| formula | symmetry | functional | remark | result | experimental value |
|---|---|---|---|---|---|
| Tl5TaS4Cl2 | Amm2 | r2SCAN+rVV10 | - | volume 30.7 Å³ per atom | - |
| KHg2AlS4 | I222 | r2SCAN+rVV10 | - | electrons per atom (filled shells, K 3p) 6.0; band centre from the valence band top (filled shells, K 3p) -12.50 eV; electrons per atom (filled shells, Hg 5d) 9.9; band centre from the valence band top (filled shells, Hg 5d) -6.30 eV; electrons per atom (filled shells, Al 3p) 1.7; electrons per atom (filled shells, S 3p) 4.9 | - |
| MnPtZnGa | I-4m2 | r2SCAN | - | mean Bader charge (Mn) 0.73 e; mean Bader charge (Pt) -1.32 e; mean Bader charge (Zn) 0.30 e; mean Bader charge (Ga) 0.28 e | - |
| Pd7AgSe2 | I4/mmm | r2SCAN | - | interband ε2 (0.5 eV) 100; interband ε2 (0.75 eV) 58; interband ε2 (1 eV) 30; interband ε2 (1.25 eV) 27; interband ε2 (1.5 eV) 24; interband ε2 (2 eV) 21 | - |
| calcium nitride hydride | Fd-3m | r2SCAN+SOC | - | r2SCAN gap with the coupling 1.92 eV | - |
| ZnAlGe2As4 | Fmm2 | r2SCAN | - | volume 23.1 Å³ per atom | - |
| BaIrSb | P213 | r2SCAN+rVV10 | - | colour CIELAB (L*) 77; colour CIELAB (a*) -6; colour CIELAB (b*) 3; colour CIELAB (C*) 7 | - |
| KBeInF6 | P21/m | r2SCAN | - | field gradient Vzz (K) 0.68 ×10²¹ V/m²; field gradient's asymmetry (K) 0.38; quadrupole coupling size (K) 0.995 MHz; highest NQR line (K) 0.509 MHz; field gradient Vzz (Be) -0.168 ×10²¹ V/m²; field gradient's asymmetry (Be) 0.99 | - |
| NaTl3Tc2O8 | C2/m | r2SCAN | - | magnetisation 0.095 T; spin polarisation at Fermi level 100 % | - |
| YMgAgIn | F-43m | r2SCAN | - | states at the Fermi level 0.32 per eV per atom | - |
| C3H4Cl2CuN2S | P21/c | HSE06 | - | calculated band gap 3.35 eV | - |
| cesium tetrathioantimonate | Pnma | r2SCAN+rVV10 | - | energy above hull 0.0 meV/atom; cohesive energy 3.31 eV/atom; density 3.77 g/cm³; formation energy with spin-orbit coupling -1.133 eV/atom | - |
| Cs2CoTeO6 | C2/m | r2SCAN+U shifted to the HSE06 gap | - | onset of direct absorption at 1 per μm 3.28 eV; calculated onset above band gap 0.38 eV; onset of direct absorption at 10 per μm 3.51 eV; direct absorption at 589 nm 0.00 per μm; efficiency of an ideal solar cell 0.5 μm thick by direct absorption 2.2 % | - |
| Pt6Zn5In | Immm | r2SCAN | - | energy of formation -0.60 eV per atom | - |
| Mg11Cu4Zn9 | Cmmm | r2SCAN | - | unscreened plasma energy of free electrons 5.97 eV; least unscreened plasma energy over polarisations 5.29 eV; lowest plasmon 11.55 eV; plasmonic quality −ε1/ε2 at 633 nm 1.6; sunlight absorbed by an opaque piece 16 %; daylight through a 10 nm film 18 % | - |
| Hf3VGa2N2 | P3m1 | r2SCAN | metallic, and in good metals electrons carry most of the heat | bulk over shear modulus 1.56; longitudinal sound speed 5.33 km/s; transverse sound speed 3.13 km/s; mean sound speed 3.47 km/s; Debye temperature 422 K; minimum lattice thermal conductivity 1.1 W/(m K) | - |
| Mg2PdAl | P63/mmc | r2SCAN | - | nearest neighbours (Pd–Al) 2.53 Å; nearest neighbours (Mg–Pd) 2.87 Å | - |
| La3TeI7 | P3m1 | r2SCAN+rVV10 | - | mean Bader basin volume (La) 23.3 Å³; mean Bader basin volume (Te) 52.3 Å³; mean Bader basin volume (I) 53.8 Å³ | - |
| K6VBr8 | Fm-3m | r2SCAN+U+rVV10 | - | energy of formation -1.80 eV per atom | - |
| AgBSe2 | P-1 | r2SCAN+rVV10 | - | elastic constant (C24) -2.3 GPa; elastic constant (C25) 4.5 GPa; elastic constant (C26) 7.8 GPa; elastic constant (C34) 0.9 GPa; elastic constant (C35) -0.6 GPa; elastic constant (C36) -1.5 GPa | - |
| alpha-SnSe | Pnma | r2SCAN+rVV10 | - | hole mass (along c) 0.24 m_e; hole mass (along b) 0.30 m_e; hole mass (along a) 0.93 m_e | hole mass = 0.24 m_e (orthorhombic layered, along c, 77 K, ARPES), hole mass = 0.15 m_e (orthorhombic, distorted NaCl) |
| SrMg2Ag3 | Cmcm | r2SCAN | - | states at the Fermi level per eV per atom of its element (Sr 4d) 0.70; states at the Fermi level per eV per atom of its element (Ag 4d) 0.028 | - |
| Ca4GaSi3 | Pmm2 | r2SCAN | - | absorption of a small sphere in water (400 to 700 nm) 13 μm²/μm³; absorption of a small sphere in water (700 to 1350 nm) 5.6 μm²/μm³ | - |
| ZrF4 | Ccce | r2SCAN+rVV10 | - | mean Bader basin volume (Zr) 9.5 Å³; mean Bader basin volume (F) 12.6 Å³ | - |